{"formula": "hafnium orthosilicate (HfSiO4)", "sg": "Cmmm", "xc": "PBEsol", "remark": "without LO-TO splitting", "highest Γ-point phonon frequency [1/cm]": 853, "measured": "HfSiO4 (I41/amd): highest zone-centre phonon = 1022 cm⁻¹ (powder, Raman spectroscopy)"}
{"formula": "hcp Al", "sg": "P63/mmc", "xc": "MACE-MPA-0 (machine-learned potential)", "remark": "without LO-TO splitting", "highest Γ-point phonon frequency [1/cm]": 234}
{"formula": "WZ gallium(III) arsenide", "case": "+1.5% biaxial strain in the (0001) plane", "xc": "GFN1-xTB (tight binding)", "remark": "without LO-TO splitting", "highest Γ-point phonon frequency [1/cm]": 207, "measured": "GaAs (P63mc): highest zone-centre phonon = 267 cm⁻¹ (nanostructure, Raman scattering at room temperature)"}
{"formula": "La2YLuO6", "sg": "P3m1", "xc": "PBEsol", "remark": "without LO-TO splitting", "highest Γ-point phonon frequency [1/cm]": 575}
{"formula": "CsRb", "sg": "P4/mmm", "case": "-1.2% biaxial strain in the (001) plane", "xc": "PBE", "remark": "without LO-TO splitting", "highest Γ-point phonon frequency [1/cm]": 44}
{"formula": "zinc-blende indium(III) phosphide", "case": "-2.25% uniaxial strain along [110], other dimensions held", "xc": "Vashishta (force field)", "remark": "without LO-TO splitting", "highest Γ-point phonon frequency [1/cm]": 339, "measured": "unstrained InP (zinc blende (B3), F-43m): highest zone-centre phonon = 306.9 cm⁻¹ (confocal micro-Raman)"}
{"formula": "Ta2N2PI", "sg": "Pc", "xc": "PET-OMAD-S (machine-learned potential)", "remark": "without LO-TO splitting", "highest Γ-point phonon frequency [1/cm]": 736}
{"formula": "In2GaAs2Sb", "sg": "P-3m1", "case": "-1.6% biaxial strain in the (0001) plane", "xc": "r2SCAN", "remark": "without LO-TO splitting", "highest Γ-point phonon frequency [1/cm]": 151}
{"formula": "Au5Ag3Sn8", "sg": "P-3m1", "xc": "PET-OMat-S (machine-learned potential)", "remark": "without LO-TO splitting", "highest Γ-point phonon frequency [1/cm]": 167}
{"formula": "In2Ga2NAs3", "sg": "R3m", "xc": "PET-OMat-S (machine-learned potential)", "remark": "without LO-TO splitting", "highest Γ-point phonon frequency [1/cm]": 539}
{"formula": "CoWSi2", "sg": "P4/mmm", "xc": "PBE", "remark": "without LO-TO splitting", "highest Γ-point phonon frequency [1/cm]": 405}
{"formula": "Cu2NF", "sg": "P-4m2", "xc": "SevenNet-l3i5 (machine-learned potential)", "remark": "without LO-TO splitting", "highest Γ-point phonon frequency [1/cm]": 539}
{"formula": "AuCrSe2", "sg": "P-3m1", "xc": "PET-OMat-S (machine-learned potential)", "remark": "without LO-TO splitting", "highest Γ-point phonon frequency [1/cm]": 187}
{"formula": "1T-platinum diselenide", "sg": "P-3m1", "xc": "vdW-DF-cx", "remark": "without LO-TO splitting", "highest Γ-point phonon frequency [1/cm]": 222}
{"formula": "NbRuCoAl", "sg": "P4mm", "case": "-1.6% biaxial strain in the (001) plane", "xc": "PBEsol", "remark": "without LO-TO splitting", "highest Γ-point phonon frequency [1/cm]": 374}
{"formula": "ScAg2Cd", "sg": "Fm-3m", "xc": "PET-OMAD-S (machine-learned potential)", "remark": "without LO-TO splitting", "highest Γ-point phonon frequency [1/cm]": 205}